FeGa2P3O12 in C2, no. 5; r²SCAN; magnetic moment 0.3 μ_B/atom
WVS2Se2 in P-6m2, no. 187; r²SCAN; magnetic moment 0.2 μ_B/atom
h-scandium mononitride, -3% [0001] uniaxial strain, lateral dimensions fixed; WC (remark: doubtful: it includes the strain energy of another functional's geometry); energy relative to the unstrained structure 16.48 meV atom⁻¹
NiAs-type manganese(II) selenide, [1-100] axis strained uniaxially by -0.5%; PET-OMat-S (machine-learned potential); V/N 19 Å³/atom [experiment: unstrained MnSe (P63mc): volume 24.70 Å³/atom (diffraction)]
vanadium(IV) selenide in P-3m1, no. 164; HSE06 (remark: not the ground state); largest atomic spin magnetic moment 1.385 μB
Cu2GaAlS4 in I-4, +2.25% biaxial strain in the (001) plane; PBE+D3(BJ); reciprocal of the direction-averaged inverse hole effective mass 0.531 m0
LiInBr2I2 in P2/m, no. 10, (100) plane strained biaxially by +2%; r2SCAN+D4; calculated minimum direct band gap 2.091 eV
indium(II) telluride, two-dimensional structure, same cell size and shape as InSe; HSE06@PBE; calculated bandgap 1.8 eV
VSi3C4 in P3m1, no. 156; PBEsol; magnetic moment 0.1 μ_B/atom
Na6SbBi in P-6m2, no. 187; r²SCAN (remark: without LO-TO splitting); maximum zone-center phonon frequency (no LO-TO splitting) 199 cm-1
AlGa2N3 in Imm2, no. 44; rVV10; calculated bandgap 2.4 eV [experiment: AlGa2N3 (alloy, P63mc): band gap 4.09 eV (film, photoluminescence peak)]
MgZnO2 in P3m1, +3% biaxial strain in the (0001) plane, other dimensions held; PBE; energy relative to the unstrained structure 18.33 meV atom⁻¹; mean in-plane stress σ∥ (positive = tensile) 7.672 GPa
ordered Sn0.5Ge0.5O2 in P2/c, no. 13, (001) plane strained biaxially by -1%; HSE06@PBE; calculated bandgap 3.0 eV
RuGa2 in Fddd, no. 70; PBEsol; formation enthalpy -0.4 eV atom⁻¹ [experiment: formation enthalpy -123 kJ/mol, or -0.4249 eV/atom (powder, high-temperature direct synthesis calorimetry)]
InGaAlN3 in I4mm; SevenNet-0 (machine-learned potential); G_VRH 71.68 GPa; polycrystalline Young's modulus (Hill) 187.9 GPa; second-order elastic constant C11 399.6 GPa; second-order elastic constant C12 21.31 GPa; second-order elastic constant C13 114.0 GPa; second-order elastic constant C33 213.4 GPa
LiAlPb2O6 in Pmm2, no. 25; SCAN (remark: doubtful); density of electronic states g(E) within roughly 0.2 eV on either side of the Fermi level 0.152 states/eV per atom
aluminium niobate in I-4m2, no. 119; PBE; reciprocal of the direction-averaged inverse hole effective mass 2.554 m0
B2 TiCo in Pm-3m, no. 221; PBE; density of electronic states g(E) within roughly 0.2 eV on either side of the Fermi level 0.893 states/eV per atom; Fermi velocity averaged over the Fermi surface 3.463 10⁵ m/s; spin polarisation near the Fermi level 43.17 %; largest atomic spin magnetic moment 0.942 μB
ordered HgS0.25Se0.25Te0.5 in P3m1, no. 156, [0001] axis strained uniaxially by +2.4%; PBE; V/N 33 Å³/atom
Cs3YbF6 in Fm-3m, no. 225; r2SCAN+rVV10; formation enthalpy -3.4 eV atom⁻¹
MgZn2O3 in R3, no. 146, under 15 GPa pressure; GW (G0W0 from PBEsol); calculated minimum direct band gap 3.353 eV [experiment: MgZn2O3 (alloy, P63mc): band gap 3.99 eV (film, optical transmission)]
CuF2 in P42/mnm, +2.4% biaxial strain in the (001) plane, other dimensions held; MACE-MPA-0 (machine-learned potential); energy relative to the unstrained structure 4.379 meV atom⁻¹; mean in-plane stress σ∥ (positive = tensile) 1.998 GPa
GeSi2N4 in P21/m, no. 11, (001) plane strained biaxially by +2%; vdW-DF; reciprocal of the direction-averaged inverse hole effective mass 1.089 m0
WMoRuCo in Pmmm, no. 47; PBE; density of electronic states g(E) within roughly 0.2 eV on either side of the Fermi level 0.855 states/eV per atom; Fermi velocity averaged over the Fermi surface 5.031 10⁵ m/s